First-principles data

compound, space group, case, functional, remark, result, experiment
Ag6Al (11-20), R-3, 3.8 Å slab, LDA, doubtful, electronic DOS in a window of about ±0.2 eV centered on the Fermi energy 0.312 states/eV per atom, -
Ti7WO16, P1, -, HSE06, -, largest atomic spin magnetic moment 1.257 μ_B, -
Sb2AsS2, C2/m, "carbon at the arsenic position (CAs), on 1 of 6 sublattice sites", BEEF-vdW, -, substitution energy E_sub 3.05 eV, -
Ca2WSeO8, P2/c, -, r2SCAN, -, harmonic average of the effective mass of holes over crystal directions 2.348 m₀, -
La2Cu6Al, P-3m1, -, MS-B86bl, doubtful: it includes the strain energy of another functional's geometry, E_f -0.16 eV per atom, -
La2FeCoO6 (11-20), R-3, 8.2 Å slab, HSE06, -, VBM depth below vacuum 6.16 eV, -
Co7Ge3Si, P3m1, -, r²SCAN+rVV10, "doubtful: the run may have ended in a false, metastable or unconverged electronic or spin state", electronic DOS in a window of about ±0.4 eV centered on the Fermi energy 0.784 states/eV per atom; degree of spin polarisation around E_F -43.66 %, -
Mg2PN3, Cmc21, "cadmium at the phosphorus position (CdP), 12.5% Cd substitution", DD-r²SCANH, -, theoretical width of the largest electronic gap close to E_F 2.598 eV; total magnetic moment per cell 3 μ_B; largest atomic spin magnetic moment 0.768 μ_B, "undoped Mg2PN3 (Cmc21): band gap 5.0 eV (powder, diffuse reflectance)"
ScNiSn, -, "(100)-oriented film, approx. thickness 10 Å, Ge instead of the outermost Sn", HSE06, -, theoretical band-gap energy 0.00 eV, -
Sc2In3Ga3N8, Cm, "neutral nitrogen vacancy (VN) (site 1 of 8), 32-site supercell, all Δμ = 0 relative to the elemental phases", r2SCAN, -, formation energy 2.56 eV, -
CaIrGa4, Pmma, "(001) surface, 20.7 Å film", PBEsol, -, vacuum work function 3.38 eV, -
Mo3Ru2Ni (11-20), P-6m2, 8.2 Å slab, r²SCAN+rVV10, -, theoretical band-gap energy 0.00 eV, -
Ti6Ru7Al16, Fm-3m, "neutral ruthenium vacancy (VRu) (site 1 of 2), 29-site supercell, all Δμ = 0 relative to the elemental phases", MACE-MPA-0 (machine-learned potential), -, formation energy 1.77 eV, -
K2S3 (100), Cmc21, 10.8 Å slab, PBEsol, -, γ_surf 0.28 J/m2, -
LiAlSnSe4, Imma, -, r2SCAN, -, theoretical band-gap energy 0.60 eV, -
CoPt2Cu, -, "(110)-oriented film, ~8 Å thick", HSE06, -, theoretical band-gap energy 0.00 eV, -
MgFe2, Fd-3m, "neutral iron on the magnesium site (FeMg), 24-atom host supercell", r2SCAN, -, electronic DOS in a window of about ±0.4 eV centered on the Fermi energy 0.769 states/eV per atom; degree of spin polarisation around E_F -56.68 %; total magnetic moment per cell 43.9 μ_B; largest atomic spin magnetic moment 3.111 μ_B, -
NbMo3C2N2, P-6m2, "neutral Mo vacancy (next to 3 C and 3 N), 32-atom cell", optPBE-vdW, -, electronic DOS in a window of about ±0.4 eV centered on the Fermi energy 0.388 states/eV per atom, -
Mg2YCu2Ge2, R-3m, -, PBEsol, -, electronic DOS in a window of about ±0.2 eV centered on the Fermi energy 0.219 states/eV per atom; G_Hill 56.66 GPa; Hill Young's modulus E_H 137.0 GPa; c11 186.3 GPa; c12 58.24 GPa; c13 34.61 GPa, -
CrSbS3 (001), Pnma, 12.5 Å slab, mBEEF, -, largest atomic spin magnetic moment 3.124 μ_B, -
PbTe, P63/mmc, -, HSE06, -, theoretical band-gap energy 0.43 eV, PbTe (Fm-3m): band gap 0.31 eV (direct)
Sr2CdBiSb, Cmc21, -, vdW-DF-cx, -, theoretical band-gap energy 0.25 eV, -
Pd2Te3, P-3m1, "neutral tellurium self-interstitial (Te_i), 30-atom host supercell", r²SCAN+rVV10, -, electronic DOS in a window of about ±0.4 eV centered on the Fermi energy 0.505 states/eV per atom, -
L12 Ni3Ge, -, -, TM, -, electronic DOS in a window of about ±0.4 eV centered on the Fermi energy 0.665 states/eV per atom, -